Calculated properties

Crystal	Space group	Case	Functional	Volume per atom [A^3/atom]	lab value
Ge1 Sn1 Te2	Cm, no. 8	biaxially strained by +1.5% in the (001) plane	GGA-PBEsol	28.8	-
wurtzite BN	-	-	DFT-LDA	5.8	BN (F-43m): volume = 5.91 Å³/atom (diffraction)
InGaSeTe	R3m	-	PBE+D3(BJ)	29.6	-
CrB-type CaSi	Cmcm, no. 63	-	GGA-PBE	23.8	volume = 24.22 Å³/atom (diffraction)
WC-type MoN	-	-	GGA-PBE	10.2	MoN (P63mc): volume = 10.01 Å³/atom (diffraction)
Ir1 Mo4 Nb2 Pt1	Pm, no. 6	-	DFT-LDA	15.4	-
Co1 Pd1 Ru2 Si8	R3m, no. 160	P = 3 GPa	GGA-PBEsol	14.1	-
Mg1 O3 Zn2	P-3m1, no. 164	-	GGA-PBE	10.0	-
Br2 O2 Pb1 Zr1	P4mm, no. 99	-	PBE+rVV10L	20.9	-
Hf3 S8 Zr1	I-42m, no. 121	-	SevenNet-l3i5 (machine-learned potential)	20.8	-
Li4AgI5	R-3m	-	PET-MAD-S 1.6 (machine-learned potential)	27.3	-
PbMg3S4	R3m	at 4.5 GPa	PET-MAD-S 1.6+D3(BJ) (machine-learned potential)	23.1	-
SiO2	Ima2	-	PET-OMAD-S (machine-learned potential)	18.2	SiO2 (P3221): volume = 12.55 Å³/atom (diffraction)
Cr2AlVSe6	R3	-	GGA-PBEsol	19.5	-
N5 Nb3 Ta1 V1	R3m, no. 160	P = 4 GPa	r²SCAN	10.2	-
Cd1 Li6 Zn1	R-3m, no. 166	biaxially strained by -2.4% in the (0001) plane	GGA-PBEsol	16.2	-
Ge1 O8 Si2 Ti1	P3m1, no. 156	-	rSCAN	19.4	-
Bi1 Cr1 O3	R32, no. 155	-3% uniaxial strain parallel to [0001]	GGA-PBEsol	12.5	unstrained Bi1 Cr1 O3 (C2/c): volume = 11.77 Å³/atom (80 K, diffraction)
O6 Pb2 Sn1 Ti1	Pmm2, no. 25	-	GGA-PBEsol	13.0	-
D023 ZrAl3	I4/mmm	-1% biaxial strain in the (001) plane	GGA-PBEsol	16.8	unstrained ZrAl3 (I4/mmm): volume = 17.34 Å³/atom (diffraction)
B3 Ga1 N2 P2	Cm, no. 8	-	PBE+D3(BJ)	12.0	-
Mg	Im-3m	-	GGA-PBEsol	22.4	Mg (P63/mmc): volume = 23.79 Å³/atom (diffraction)
InGa2N3	P3m1	-	GFN1-xTB (tight binding)	14.2	-
Al1 Ga1 O3	I4/mcm, no. 140	P = 16 GPa	PET-OMat-S (machine-learned potential)	8.9	-